| formula | space group | case | method | remark | result | measured |
|---|---|---|---|---|---|---|
| CaCdO2 | R-3m, no. 166 | - | r²SCAN+rVV10 | - | K_0 135 GPa | - |
| AgS2 | Pa-3 | - | DFT-r2SCAN | - | rigidity modulus 21 GPa; Young's modulus 57 GPa | - |
| Ag2CdSiO4 | I-4 | (100) surface | DFT-r2SCAN | with the H2O split | cation-site H2O adsorption energy -1.14 eV; E_ads(H2O) − E_ads(NH3) on a metal or metalloid ion -0.06 eV | - |
| SrMgF4 | Cmc2_1, no. 36 | - | DFT-HSE06 | - | theoretical minimum direct band gap 9.18 eV | - |
| Dy5Au2Sb | I4/mcm, no. 140 | - | DFT-r2SCAN | - | rigidity modulus 28 GPa; Young's modulus 74 GPa | - |
| Zr2Sb2H | P-4m2, no. 115 | - | r²SCAN+rVV10 | - | rigidity modulus 60 GPa; Young's modulus 145 GPa | - |
| Au2ZrAl | Fm-3m, no. 225 | - | DFT-r2SCAN | - | total magnetic moment per atom 0.00 μ_B/atom | - |
| NdRuAsO | P4/nmm, no. 129 | - | DFT-r2SCAN | - | cell volume per atom 17.5 A^3/atom | - |
| cubic perovskite ScRh3B | - | - | r²SCAN+rVV10 | - | cell volume per atom 13.6 A^3/atom | volume = 13.56 Å³/atom (diffraction) |
| Cs2HfO3 | Cmcm, no. 63 | - | DFT-HSE06 | - | cell volume per atom 21.7 A^3/atom | - |
| MgZn2As2 | P-3m1, no. 164 | neutral vacancy on the zinc sublattice (V_Zn), in the zinc-rich limit | r²SCAN+rVV10 | - | E_form 0.93 eV | - |
| (10-2)-oriented LaGeS3 surface | P2_1/c, no. 14 | - | HSE06, as a correction to r²SCAN+rVV10 | about 0.9 eV more on a face of like energy | HSE06 E_vac − E_VBM at the most stable surface 5.49 eV; EA (HSE06) 2.64 eV | - |
| Sb4As2Se3 | P-3m1, no. 164 | - | DFT-HSE06 | - | theoretical electronic band gap 0.00 eV | - |
| InAlO3 | P6_3/mmc, no. 194 | tin at the indium position (Sn_In) | the study of a defect (r²SCAN, against HSE06's band edges) | - | mid-gap defect formation energy in the most favourable chemical-potential limit -0.88 eV | - |
| Ho2O2Se | P-3m1, no. 164 | - | DFT-HSE06 | 4f levels left out | theoretical minimum direct band gap 3.28 eV | - |
| (130)-oriented PdZnIn surface | Cmcm, no. 63 | - | the study of adsorption in HSE06 (starting from r²SCAN's structures) | - | energy of carbon adsorption with the Heyd–Scuseria–Ernzerhof (HSE06) functional 4.31 eV; HSE06 adsorption energy of CH3 1.08 eV; HSE06 adsorption energy difference E_ads(C) − E_ads(CH3) 3.23 eV | - |